First-principles data

## ordered Ta0.25Nb0.75C [I4/mmm, no. 139]
DFT-PBEsol results
bulk elastic modulus: 328 GPa

## LaBiFeAlO6 [R3, no. 146]
MACE-MPA-0 (machine-learned potential) results
remark: not the ground state
stiffness matrix element C44: 60.79 GPa
ν_VRH: 0.293
longitudinal wave velocity of the polycrystalline aggregate: 5.553 km/s
transverse acoustic velocity v_T in polycrystalline form: 3.003 km/s
Debye temperature from elastic constants: 435.7 K

## AlGaN2 [P3m1], 4 + 4 superlattice
DFT-r2SCAN results
cell volume per atom: 10.9 Å³/atom

## FePd [I41/amd, no. 141]
DFT-r2SCAN results
remark: without LO-TO splitting
top zone-centre optical mode: 218 cm^-1

## CaRuAl2 [P4/mmm], on the lattice of CaRuGa2
DFT-PBEsol results
calculated bandgap: 0.00 eV

## ZnPdP [F-43m]
DFT-HSE06 results
lowest zone-center optical phonon frequency (negative if imaginary): 101.2 cm^-1

## ScSb3SeTe5 [Pm, no. 6]
DFT (LDA) results
harmonic mean of the directional hole effective masses: 0.125 mₑ

## YPt2Ge2 [I4/mmm, no. 139]
DFT-HSE06 results
remark: without LO-TO splitting
top zone-centre optical mode: 277 cm^-1

## Al2AsSb [R3m], +1% uniaxial strain along [0001]
DFT-r2SCAN results
energy relative to the unstrained structure: 0.957 meV/atom
stress along the uniaxial loading direction (positive for tension): 1.171 GPa

## TiZnIn2 [P4/mmm]
mBEEF results
remark: doubtful: it includes the strain energy of another functional's geometry
ΔE_f: -0.19 eV/atom

## SnCd3SSe3 [R3m, no. 160]
DFT-PBEsol results
remark: without LO-TO splitting
top zone-centre optical mode: 213 cm^-1

## Pb2Sb2O7 [Imma, no. 74]
r2SCAN+rVV10 results
cell volume per atom: 13.9 Å³/atom
measured: Pb2Sb2O7 (Fd-3m): volume 12.78 Å³/atom (diffraction)

## Cs2ThI2Br4 [C2/m, no. 12]
r2SCAN+D4 results
⟨ε_∞⟩: 3.218
static refractive index n(0) averaged over directions: 1.794

## hexagonal close-packed Al, [0001] axis strained uniaxially by -0.8%
SevenNet-0 (machine-learned potential) results
remark: without LO-TO splitting
top zone-centre optical mode: 236 cm^-1

## BaAu2Si2 [I4/mmm, no. 139]
vdW-DF-cx results
cell volume per atom: 20.8 Å³/atom

## La3LuCu4O4 [I4mm]
DFT-PBEsol results
N(E) within ~0.4 eV of E_F: 0.217 states/eV per atom

## VRu2Zn [P4/mmm], at 16 GPa
DFT-r2SCAN results
lowest zone-center optical phonon frequency (negative if imaginary): 123.9 cm^-1

## CuPt4 [I4/m]
DFT-HSE06 results
N(E) within ~0.4 eV of E_F: 0.647 states/eV per atom

## alpha-Sb2Te3, shear strain of +3.6% between the [1-100] and [11-20] directions
vdW-DF2 results
remark: without LO-TO splitting
top zone-centre optical mode: 146 cm^-1
measured: unstrained Sb2Te3 (rhombohedral layered tetradymite type, R-3m): highest zone-centre phonon 165.3 cm⁻¹ (single crystal, 300 K, Raman spectroscopy)

## Ga3BP4 [R3m, no. 160], [0001] axis strained uniaxially by +1%
DFT (LDA) results
calculated lowest direct band-gap energy E_dir: 0.859 eV

## Hf5Cr [Cmmm, no. 65]
HSE12s results
lowest zone-center optical phonon frequency (negative if imaginary): 28.42 cm^-1

## AgHg2BSe4 [I-4], -1.6% biaxial strain in the (001) plane
DFT-PBEsol results
cell volume per atom: 23.2 Å³/atom

## Cs3RbTeHI [I4mm, no. 107]
DFT-HSE06 results
ΔE_f: -1.01 eV/atom

## In3AlSbP3 [Pmm2, no. 25]
HSE12+SOC results
calculated bandgap: 1.39 eV

## Li2AcBS4 [I-42m, no. 121]
PET-OMat-S+D3(BJ) (machine-learned potential) results
ΔE_f: -1.47 eV/atom

## NbW2B6 [R-3m, no. 166]
DFT-HSE06 results
calculated bandgap: 0.00 eV

## InSiTe3 [C2/m, no. 12]
rVV10 results
cell volume per atom: 32.7 Å³/atom

## ScSnSbTe4 [R3m]
r2SCAN+rVV10 results
calculated lowest direct band-gap energy E_dir: 0.524 eV

## chalcopyrite MgSiN2, [110] axis strained uniaxially by +4.5%
PET-OMat-S (machine-learned potential) results
directionally averaged lattice thermal conductivity κ_L at 300 K: 38.57 W/(m·K)
phonon thermal conductivity κ_ph in the plane normal to c at 300 K: 41.33 W/(m·K)
κ_ph ∥ c at 300 K: 33.05 W/(m·K)
lattice thermal conductivity (κ_xx + κ_yy + κ_zz)/3 at 300 K with one isotope per element: 40.34 W/(m·K)
measured: unstrained MgSiN2 (Pna21): thermal conductivity 23 W/(m K) (polycrystal, 300 K), thermal conductivity 23 W/(m K) (ceramic, 300 K)

## BaLaTe2 [R-3m], +1% biaxial strain in the (0001) plane
SOGGA results
N(E) within ~0.2 eV of E_F: 0.479 states/eV per atom
average Fermi velocity: 5.543 10⁵ m/s
energy relative to the unstrained structure: 1.165 meV/atom
direction-averaged in-plane stress σ_ip (positive for tension): 0.514 GPa

## HfSe2 [R-3m], +1.5% biaxial strain in the (0001) plane
DFT (LDA) results
cell volume per atom: 24.8 Å³/atom

## Rb2CaMgF6 [Fm-3m]
DFT-r2SCAN results
volumetric mass density: 3.804 g cm⁻³
average nearest-neighbor distance: 2.225 Å
lattice parameter a: 8.481 Å
mean bond length between the Mg site and its 6 nearest neighbours: 2.002 Å